{"compound": "Ba2BiInS5", "space_group": "Cmc21", "method": "r2SCAN+rVV10", "compression modulus [GPa]": 46}
{"compound": "InAl7N8", "space_group": "Cm", "method": "r2SCAN+rVV10", "compression modulus [GPa]": 201}
{"compound": "Zr2V2C3", "space_group": "C2/m", "method": "DFT-r2SCAN", "compression modulus [GPa]": 208}
{"compound": "LaSnBi", "space_group": "Cmcm", "method": "DFT-PBEsol", "compression modulus [GPa]": 57}
{"compound": "Na3Fe3TiO8", "space_group": "P2/m", "method": "r2SCAN+U", "compression modulus [GPa]": 110}
{"compound": "Sr2MnO4", "space_group": "I4/mmm", "method": "DFT-r2SCAN", "compression modulus [GPa]": 139, "experiment": "bulk modulus 129 GPa (layered perovskite, quoted from earlier high-pressure experiment)"}
{"compound": "LaAgBi2", "space_group": "P4/nmm", "method": "r2SCAN+rVV10", "compression modulus [GPa]": 62}
{"compound": "NdNiAl4", "space_group": "Cmcm", "method": "DFT-r2SCAN", "compression modulus [GPa]": 94}
{"compound": "SiAs4Se8", "space_group": "P-1", "method": "r2SCAN+rVV10", "compression modulus [GPa]": 17}
{"compound": "TiNbC2", "space_group": "R-3m", "method": "DFT-PBEsol", "compression modulus [GPa]": 294}
{"compound": "TaMoS4", "space_group": "Pm", "method": "r2SCAN+D4", "compression modulus [GPa]": 52}
{"compound": "Nb4ZnSi", "space_group": "P4/mcc", "method": "DFT-r2SCAN", "compression modulus [GPa]": 185}
{"compound": "Na2VF5", "space_group": "P21/c", "method": "r2SCAN+rVV10", "compression modulus [GPa]": 51}
{"compound": "InSbSe", "space_group": "C2/m", "method": "r2SCAN+rVV10", "compression modulus [GPa]": 19}
{"compound": "Y2Ge2O7", "space_group": "P41212", "method": "DFT-r2SCAN", "compression modulus [GPa]": 147}
{"compound": "Na2Au", "space_group": "I4/mcm", "method": "DFT-r2SCAN", "compression modulus [GPa]": 27}
{"compound": "Cs2CrH5", "space_group": "P4/mmm", "method": "r2SCAN+rVV10", "compression modulus [GPa]": 20}
{"compound": "ScRh4In3", "space_group": "I4/mmm", "method": "DFT-r2SCAN", "compression modulus [GPa]": 168}
{"compound": "TlY17Ir6O36", "space_group": "P1", "method": "DFT-r2SCAN", "compression modulus [GPa]": 133}
{"compound": "Li2SnS3", "space_group": "C2/c", "method": "r2SCAN+rVV10", "compression modulus [GPa]": 48}
{"compound": "Hf6BeSb2", "space_group": "P-62m", "method": "DFT-PBEsol", "compression modulus [GPa]": 129}
{"compound": "TiAs (titanium monoarsenide)", "space_group": "P63/mmc", "method": "DFT-r2SCAN", "compression modulus [GPa]": 127}
{"compound": "RbCd(NO2)3", "space_group": "R3", "method": "r2SCAN+rVV10", "compression modulus [GPa]": 40}
{"compound": "SmCo4B4", "space_group": "P42/n", "method": "DFT-r2SCAN", "compression modulus [GPa]": 207}
{"compound": "CuIn32As7P24", "space_group": "Cmm2", "method": "r2SCAN+rVV10", "compression modulus [GPa]": 65}
{"compound": "Zr6O2N", "space_group": "Pnnm", "method": "DFT (LDA)", "compression modulus [GPa]": 179}
{"compound": "NbMo", "space_group": "Pm-3m", "method": "DFT-r2SCAN", "compression modulus [GPa]": 226}
{"compound": "NbPd6In", "space_group": "P4/mmm", "method": "DFT-r2SCAN", "compression modulus [GPa]": 183}
{"compound": "K2Ge2Si2O7", "space_group": "P-3m1", "method": "DFT-r2SCAN", "compression modulus [GPa]": 64}
{"compound": "SrLa2Sc2O7", "space_group": "I4/mmm", "method": "DFT-r2SCAN", "compression modulus [GPa]": 148}
{"compound": "scheelite strontium tungsten oxide", "space_group": "I41/a", "method": "DFT-PBEsol", "compression modulus [GPa]": 71, "experiment": "bulk modulus 64 GPa"}
{"compound": "Ag4Bi2O5", "space_group": "Pnna", "method": "r2SCAN+rVV10", "compression modulus [GPa]": 55}